First-principles data

r²SCAN run on orthorhombic O4 V1 W1 (space group Pbcn, No. 60) finished: calculated band gap = 0.00 eV
r²SCAN run on Lu2BeSi (space group P21/m), no spin finished: calculated band gap = 0.00 eV
G0W0 with spin-orbit coupling run on zinc-blende GaP (space group F-43m) finished: calculated band gap = 2.39 eV [lab value: band gap = 2.26 eV (zinc blende, indirect)]
r2SCAN+rVV10 run on trigonal ordered CdTe0.8Se0.2 (space group P3m1, No. 156) finished: calculated band gap = 0.78 eV [lab value: CdTe0.8Se0.2 (alloy, F-43m): band gap = 1.43 eV (photoluminescence)]
r²SCAN run on monoclinic Al2 P4 Sr3 (space group C2/c, No. 15) finished: calculated band gap = 1.63 eV
HSE06 run on monoclinic Ca1 La1 Mg1 O6 Ta1 (space group P2_1, No. 4) finished: calculated band gap = 6.02 eV
HSE06 run on triclinic Ba3 O6 P2 (space group P-1, No. 2) finished: calculated band gap = 3.97 eV
HSE06 run on tetragonal Ge1 In2 N4 Zn1 (space group I-42m, No. 121) finished: calculated band gap = 1.54 eV
HSE06 run on Ca3ZrSi2O9 (space group P21/c) finished: calculated band gap = 6.33 eV
evGW0 run on triclinic Hf3 O8 Sn1 (space group P1, No. 1) finished: calculated band gap = 6.04 eV
HSE06 run on GaGe2Sb (space group I-42d) finished: calculated band gap = 0.41 eV
an optimally tuned hybrid with spin-orbit coupling run on orthorhombic Al2 Ge1 N4 Zn1 (space group Pmn2_1, No. 31) finished: calculated band gap = 4.96 eV